Calculated properties

[LAK] double perovskite Sr2AlTaO6 [Fm-3m], Sb substituting for Al, 1 in 4 (remark: doubtful: it includes the strain energy of another functional's geometry): substitutional energy = 8.02 eV
[PBEsol] BaSeAs2O8 [No. 12]: formation energy = -1.39 eV per atom
[HSE06] Au3Cu2Zn3(10-10) surface [No. 189], 12.1 Å film (remark: doubtful: the k-mesh, or the interpolation on it, may be too coarse): workfunction = 4.34 eV
[PBEsol] Co3Ag3Cu [R3m] (remark: without LO-TO splitting): highest phonon wavenumber at q = 0 (without LO–TO splitting) = 296 1/cm
[LDA] Cs2RbScF6(1 1 0) surface [No. 225], 6.6 Å film: electron affinity = 1.06 eV
[sX-LDA] ZnCdSn2Sb4 [No. 82]: cell volume per atom = 32.0 Å^3/atom
[r2SCAN+rVV10] Ge2Sb4SeTe7 [No. 8]: lattice parameter a = 7.303 Å, b-axis length = 4.215 Å, cell parameter along the c axis = 27.82 Å
[LDA] Hf5Rh4Cu [P4/mmm], neutral Cu-on-Rh antisite (next to 1 Cu, 8 Hf and 5 Rh), 40-atom cell, from the pure elements (remark: doubtful: it includes the strain energy of another functional's geometry): formation enthalpy = 1.55 eV
[HSE06] RbHI2 [No. 140]: Hill shear modulus = 4.34 GPa, E_Hill = 11.08 GPa, c11 = 15.90 GPa, c12 = 8.45 GPa, c13 = 4.40 GPa, c33 = 10.76 GPa
[PBEsol] ScRuNiSi2 [I-4m2], neutral Ru vacancy, 25-atom cell, from the pure elements: formation enthalpy = 1.48 eV
[LDA] Ti2GeO6(0 0 1) surface [No. 136], 17.6 Å film (remark: doubtful: it includes the strain energy of another functional's geometry): E_surf = 2.16 J m-2
[r2SCAN+rVV10] ZrSHBr, sheet (remark: doubtful): electron affinity = 4.59 eV
[r2SCAN+D3(BJ)] HfSn2Se6 [No. 162], two-dimensional crystal, 1 layer: electron affinity = 5.71 eV
[r²SCAN] chalcopyrite ZnGeSb2, Sn substitutional on Sb, 1 in 16: substitutional energy = 0.55 eV
[HSE06] Ag3VF8 [C222], neutral Ag vacancy (2-fold site), 36-atom cell: DOS near EF (about ±0.4 eV) = 0.126 states/eV per atom, spin polarization ratio near the Fermi energy = -99.31 %, total spin moment ms of the cell = 1 Bohr magnetons, highest spin moment of any atom = 0.605 Bohr magnetons
[PET-OMat-S (machine-learned potential)] CoNi4Ag3 [No. 65]: θD from the mean sound velocity = 324.8 K
[HSE06] Sr2AuSb(1 1 0) surface [No. 225], 5.5 Å film: E_surf = 0.52 J m-2
[HISS] AgCuSb [P4/nmm]: DOS near EF (about ±0.2 eV) = 0.272 states/eV per atom
[PBEsol] Sr2MnPt3Si4 [No. 21], Pd substitutional on Pt (4-fold site), 1 in 9: substitutional energy = 0.48 eV
[r2SCAN+SOC] TlSe-type KInS2(1 0 0) surface, 15.4 Å film: ionization energy = 6.32 eV
[optPBE-vdW] HfCuGe2 [No. 129], Y substitutional on Hf, 1 in 8: DOS near EF (about ±0.4 eV) = 0.390 states/eV per atom
[HSE06] Cu2FeSiS4 [Pmn21]: calculated maximum bandgap in the neighbourhood of the Fermi energy = 2.132 eV, calculated HOMO-LUMO energy gap ΔEHL = 2.132 eV, highest spin moment of any atom = 3.483 Bohr magnetons [observed: ordered moment 2.9 μB (for Fe, 2 K, neutron powder diffraction)]
[PBEsol] ZrPdSn [No. 194]: calculated energy band gap = 0.00 eV
[r²SCAN] Ti3Co2RuSi3 [Amm2] (remark: doubtful: the cell and its end members may not have kept one structure): mixing energy relative to TiCoSi and TiRuSi in the P-62m structure = 7.209 meV per atom